Computed values

## Pb₃CdS₂Se₂ (R3m, No. 160)
PET-OMat-S (machine-learned potential) results
remark: without LO-TO splitting
top optical phonon: 218 cm⁻¹

## Cd₃Hg₃SeTe₅ (Pmm2, No. 25)
DFT-PBEsol results
remark: without LO-TO splitting
top optical phonon: 166 cm⁻¹

## Sr2CaAu3Si6 (C2/m)
DFT-PBEsol results
remark: without LO-TO splitting
top optical phonon: 310 cm⁻¹

## L12 Pd₃Sn, +3.6% biaxial strain parallel to (001), zero out-of-plane strain
AM05 results
remark: without LO-TO splitting
top optical phonon: 177 cm⁻¹

## GaPbO₃ (P3̄1m, No. 162)
DFT-r2SCAN results
remark: without LO-TO splitting
top optical phonon: 662 cm⁻¹

## Li₂CsI₃ (P4̄m2, No. 115), 4 GPa
DFT-PBEsol results
remark: without LO-TO splitting
top optical phonon: 402 cm⁻¹

## Cu₂HgSnSe₃Te (Cm, No. 8), under biaxial strain of -1% in the (010) plane
DFT-PBEsol results
remark: without LO-TO splitting
top optical phonon: 220 cm⁻¹

## VMnFeSn (F-43m)
optPBE-vdW results
remark: without LO-TO splitting
top optical phonon: 275 cm⁻¹

## magnesium metasilicate post-perovskite, +3.38% shear deformation between [010] and [100]
DFT-HSE06 results
remark: without LO-TO splitting
top optical phonon: 840 cm⁻¹
lab value: unstrained MgSiO3 (R-3): highest zone-centre phonon 802 cm⁻¹ (powder, 293 K, Raman spectroscopy)

## LuScS₂BrCl (Pmm2, No. 25)
DFT (LDA) results
remark: without LO-TO splitting
top optical phonon: 341 cm⁻¹

## ReAgF6 (R-3)
DFT-r2SCAN results
remark: without LO-TO splitting
top optical phonon: 668 cm⁻¹

## Tl₃In₂Cl₂Br₃ (Cm, No. 8)
DFT-r2SCAN results
remark: without LO-TO splitting
top optical phonon: 124 cm⁻¹